DFT results

compound	space group	case	functional	remark	result	expt.
trigonal VPt4SSe9	P3m1	-	HSE12s	-	largest spin moment on one atom 1.959 μB	-
monoclinic Sn2S3Se	C2/m	-1% (001) biaxial strain	r2SCAN+D3(BJ)	-	longest distance from Sn to its first shell of neighbours 2.686 Å; strain normal to the (001) plane 0.913 %	-
rhombohedral CdCrF6	R-3	-	PET-OMat-S (machine-learned potential)	-	volume 15.3 Å³ per atom	volume 13.42 Å³/atom (diffraction)
monoclinic C16H11BrO	P2_1/c	at 1 GPa	rev-vdW-DF2	-	hole mass (harmonic mean over directions) 3.854 m_e	-
trigonal RbLiMoO4 (rubidium lithium molybdate)	P31c	-0.5% (0001) biaxial strain	HSE06	doubtful	mean electron effective mass 3.96 electron masses	-
Cd2ZnTe3	P3m1	-	r2SCAN	-	shear modulus (Hill average) 16.74 GPa; Young's modulus (Hill average) 44.46 GPa; elastic constant C11 67.94 GPa; elastic constant C12 30.66 GPa; elastic constant C13 28.10 GPa	-
monoclinic TaPtS4	P2/m	-	r2SCAN	-	density of states within about 0.2 eV of the Fermi level 0.529 states/eV per atom	-
Co2Pd2Cu3	Imm2	+2% uniaxial strain along [100], other dimensions held	r2SCAN	-	net magnetic moment 0.63 μB per atom	-